First-principles data

When unstrained HfO2 (P21/c) is measured, the volume is 11.53 Å³/atom (diffraction).
Q: What does DFT (LDA) give for tetragonal HfO$_{2}$ (uniaxial [001] strain of -1.5%)?
A: The volume is 10.5 Å³ per atom.

Task: estimate the PET-OMat-S (machine-learned potential) result for KLiNb$_{2}$O$_{6}$ in R3m ((0001) in-plane biaxial strain of +1.6%, no out-of-plane cell relaxation).
Answer: energy relative to the unstrained cell 3.258 meV/atom and mean in-plane stress, positive in tension 1.840 GPa

Q: What does PBE+U give for Ca$_{3}$VO$_{4}$F in I4/mcm?
A: The largest spin moment on one atom is 1.800 μB.

Q: What does PBE+U give for Eu$_{2}$SnP$_{2}$ in Ibam?
A: The volume is 28.8 Å³ per atom.

Task: estimate the DFT-PBE result for MgZnO$_{2}$ in Pmn2$_{1}$ ((001) in-plane biaxial strain of +1.6%, no out-of-plane cell relaxation).
Answer: lowest optical phonon at the zone centre (negative if imaginary) 113.8 cm⁻¹, mean electronic relative permittivity 3.775 and long-wavelength refractive index (mean over directions) 1.943

Task: estimate the DFT-PBE result for Tm$_{2}$LaNi$_{2}$Sn$_{7}$ in Cmmm.
Answer: volume 23.9 Å³ per atom

Q: What does Tersoff (force field) give for alpha-quartz SiO$_{2}$ ((0001) in-plane biaxial strain of -3%, no out-of-plane cell relaxation)?
A: The energy relative to the unstrained cell is 13.10 meV/atom and the mean in-plane stress, positive in tension is -5.393 GPa.

In the lab, unstrained AlP (zincblende, F-43m) shows a smallest direct gap of 3.63 eV (at zone centre, extrapolated to 0 K).
Task: estimate the GW (G0W0@PBE) result for cubic AlP (uniaxial [110] strain of -3%).
Answer: calculated smallest direct gap 3.980 eV

Task: estimate the PBE+D3(BJ) result for CdZn$_{5}$S$_{6}$ in P3m1 (under 1.5 GPa pressure).
Answer: electron effective mass 0.19 electron masses

Experiment gives Sn (Fd-3m) a Debye temperature of 210 K (gray, calorimetric, low-temperature limit). Experiment gives Sn (I41/amd) a Vickers hardness of 5 kgf/mm², or 0.049 GPa, a longitudinal speed of sound of 3380 m/s, or 3.38 km/s (293 K) and a transverse speed of sound of 1.67 km/s (298 K). Experiment gives Sn (beta (white tin), I41/amd) a Poisson's ratio of 0.33.
Task: estimate the WC result for α-Sn in Fd$\bar{3}$m.
Answer: Poisson's ratio (Hill average) 0.281, Vickers hardness (empirical estimate) 3.296 GPa, longitudinal speed of sound in a polycrystal 3.555 km/s, transverse speed of sound in a polycrystal 1.960 km/s and elastic Debye temperature 199.4 K

As measured, Si0.5Ge0.5 (alloy, amorphous) has an optical gap of 1.43 eV (film, hydrogenated a-Si,Ge:H, about 50 at.% Ge, magnetron sputtered, Tauc plot).
Task: estimate the HSE06@PBE result for SiGe in I-4m2 (-0.8% biaxial strain in the (001) plane).
Answer: calculated band gap 0.99 eV

Q: What does DFT (LDA) give for Cu$_{3}$BiPAs$_{2}$ in P$\bar{6}$m2?
A: The formation energy is 0.63 eV per atom.

Q: What does DFT-PBEsol give for ZrSi$_{5}$N$_{8}$ in I$\bar{4}$ (in the GeSi$_{5}$N$_{8}$ lattice)?
A: The mean distance to the nearest neighbour is 1.728 Å and the mean distance from the Zr site to its 4 nearest neighbours is 1.960 Å.

Task: estimate the SevenNet-0 (machine-learned potential) result for AuSbZr$_{2}$O$_{6}$ in P4/mmm.
Answer: lowest optical phonon at the zone centre (negative if imaginary) -260.6 cm⁻¹

Q: What does LAK give for VCuBr$_{2}$F in P2/m (under 10 GPa pressure)?
A: The magnetic moment is 0.60 μB per atom.

Task: estimate the DFT-PBEsol result for Ca$_{2}$ZrTiO$_{6}$ in I4/m (in the Sr$_{2}$ZrTiO$_{6}$ lattice).
Answer: mean distance to the nearest neighbour 2.090 Å and mean distance from the Ca site to its 12 nearest neighbours 2.836 Å